First-principles data

compound; symmetry; functional; remark; result; measured
ilmenite-type CaPbO3; R-3; r²SCAN; -; bulk modulus 117 GPa; -
antiperovskite Mn₃AgN; Pm3̄m, #221; r²SCAN; -; bulk modulus 132 GPa; -
Fe₇AlN₂; Fm3̄m, #225; r²SCAN; -; "density 6.79 g/cm³; energy above competing phases 281 meV/atom; cohesive energy 4.68 eV/atom; states at Fermi level 0.43 per eV per atom"; -
ZrMnAu2; P21/m; r²SCAN; -; "largest atomic moment 4.12 μB; magnetisation 0.00 T; size of the spin polarisation at Fermi level 0.00 %; lead of parallel spins over the best other order -85 meV per magnetic atom"; -
FeTi(BO₃)₂; P3̄1c, #163; r2SCAN+U; -; computed band gap 1.70 eV; -
Cu₅NiAl₆Se₁₂; Pmm2, #25; r²SCAN; the magnetic order is undecided; "largest atomic moment 0.90 μB; magnetisation 0.02 T; size of the spin polarisation at Fermi level 100 %; lead of parallel spins over the best other order 2 meV per magnetic atom"; -
AlCr7O12; R-3; r2SCAN+U; -; "largest atomic moment 2.44 μB; magnetisation 0.00 T; lead of parallel spins over the best other order -51 meV per magnetic atom"; -
Co₂GaF₇; P1̄, #2; r2SCAN+U; -; "density 4.63 g/cm³; energy above competing phases 26 meV/atom"; -
ScGa₃N₄; P3m1, #156; r²SCAN; -; net magnetic moment 0.00 μB per atom; -
hexagonal YPO₄; P6₂22, #180; r²SCAN; -; bulk modulus 115 GPa; YPO4 (zircon, I41/amd): bulk modulus = 149 GPa (300 K, synchrotron powder XRD)
ZrMoGa₃; P6₂22, #180; r²SCAN; -; formation energy -0.35 eV per atom; -
Ni₇Fe₁₀O₂₄; P1̄, #2; r²SCAN; -; volume 10.2 Å³ per atom; -
Mg₃MoN₄; P6̄2m, #189; r²SCAN; -; volume 10.3 Å³ per atom; -
Te₂S; C2, #5; r2SCAN+rVV10; -; "density 5.21 g/cm³; energy above competing phases 31 meV/atom; cohesive energy 2.66 eV/atom"; -
Li2Mg4BiSbTe2; Cm; r2SCAN+rVV10; -; "shear modulus 18 GPa; Young's modulus 46 GPa"; -
FePdAl2; Pm-3m; r²SCAN; -; "shear modulus 88 GPa; Young's modulus 211 GPa"; -
Nb2BeB2; P4/mbm; r²SCAN; -; net magnetic moment 0.00 μB per atom; -
SbI₂Cl; P1, #1; HSE06, with r2SCAN's spin-orbit correction; -; computed band gap in the cell 2.58 eV; -
BaSn₂As₂ (101) surface; P4₂mc, #105; r2SCAN+rVV10; -; surface energy 0.64 J/m²; -
KGd₄H₃Br₈; P2₁/m, #11; r²SCAN; -; bulk modulus 20 GPa; -
DyNiGe₃; Cmmm, #65; r²SCAN; -; formation energy -0.61 eV per atom; -
W₃Al₈ (312̄) surface; C2/m, #12; r²SCAN; -; surface energy 1.85 J/m²; -
Ni₂Pd₉CdTe₂; P4/mmm, #123; r²SCAN; -; "density 10.27 g/cm³; energy above competing phases 48 meV/atom; cohesive energy 3.92 eV/atom; states at Fermi level 0.33 per eV per atom"; -
C15 LuCo₂; -; r²SCAN; -; "density 11.01 g/cm³; energy above competing phases -18 meV/atom; cohesive energy 4.75 eV/atom; states at Fermi level 1.13 per eV per atom"; -
TiP; Fm3̄m, #225; r2SCAN+rVV10; -; volume 15.4 Å³ per atom; -
VCrGe₂; P2₁, #4; r²SCAN; -; net magnetic moment 0.00 μB per atom; -
Fe₁₄CoGe; Cmmm, #65; r²SCAN; -; computed band gap 0.00 eV; -
Rb3Rh4F16; P-4m2; r²SCAN; -; volume 16.2 Å³ per atom; -
ZrTi₂Ni₃As; Pmmn, #59; r²SCAN; -; volume 14.2 Å³ per atom; -
Lu₂Fe₄GeSiC₂; Cm, #8; r²SCAN; -; bulk modulus 127 GPa; -
Ag₅Au₃Si₂; Pmma, #51; r²SCAN; -; formation energy -0.03 eV per atom; -
BaO; F4̄3m, #216; an optimally tuned hybrid (PBE-based); -; "tuned share of exact exchange at short range 22.4 %; spread of the Wannier function that it's tuned on 2.12 Å²"; -